Computed values

Cd4MgS2Te3 (No. 160) by r²SCAN -> volume 30.7 Å3/atom
Ir3CoSi2 (Pmc21) by SevenNet-l3i5 (machine-learned potential) (remark: without LO-TO splitting) -> highest Γ-point phonon frequency 405 cm^-1
GaPdRhTi (No. 119) by MS-B86bl (remark: doubtful: the average over energy may be far from the value at the Fermi level itself, and can even change the other way) -> DOS within ~0.4 eV of E_F 0.457 states/eV per atom
AuMgKSe2 (No. 13), neutral point defect V(K), 30-site supercell, all Δμ = 0 relative to the elemental phases by vdW-DF-cx (remark: doubtful: it includes the strain energy of another functional's geometry) -> defect formation energy 3.25 eV
Sn3Ir2Ti3 (No. 189), point defect Zr(Ti), site fraction 1/9 by r²SCAN -> DOS within ~0.4 eV of E_F 0.676 states/eV per atom
Fe5Cr3Mn3Si5 (No. 160) by GGA-PBEsol (remark: doubtful) -> B_0 227 GPa
V4SeS3 (Pm) by vdW-DF-C09 -> DOS within ~0.4 eV of E_F 0.872 states/eV per atom
SnAuLaCa (No. 216), neutral point defect Au(Ca), 32-site supercell, all Δμ = 0 relative to the elemental phases by AM05 (remark: doubtful: it includes the strain energy of another functional's geometry) -> defect formation energy 1.50 eV
ScSeS (No. 2), (1 0 0) face, 3.7 Å slab by GGA-PBEsol -> calculated band gap E_g 0.57 eV
pyrite-type MgO2, point defect Sc(Mg), site fraction 1/16 by DD-r2SCANH -> calculated widest DOS gap near the Fermi level E_F 5.910 eV, calculated energy of the lowest unoccupied state relative to the highest occupied state 0.000 eV, M_tot per cell 1 μB, maximum local spin moment 0.160 μB; vs experiment: MgO2 (Pa-3): optical gap 4.41 eV (nanostructure, UV-Vis absorption)
InAg5Au6 (No. 71), (0 0 1) face, 6.1 Å slab by HSE -> calculated band gap E_g 0.00 eV
Ge5Te6 (C2/m) by HSE03 -> DOS within ~0.4 eV of E_F 0.472 states/eV per atom
Pd2Ni3Fe3 (No. 65) by LAK -> DOS within ~0.4 eV of E_F 0.562 states/eV per atom, spin polarization near the Fermi level -58.23 %, maximum local spin moment 3.228 μB
Cu2IrMg3 (No. 164), neutral point defect V(Ir), 48-site supercell by mBEEF -> DOS within ~0.4 eV of E_F 0.317 states/eV per atom
ZnHg2MgTe4 (No. 160), (11-20) face, 4.5 Å slab by r²SCAN -> calculated band gap E_g 2.15 eV
Ni4Co3Mo (No. 139), (1 0 0) face, 6.9 Å slab by r²SCAN -> surface energy per unit area 2.58 J/m²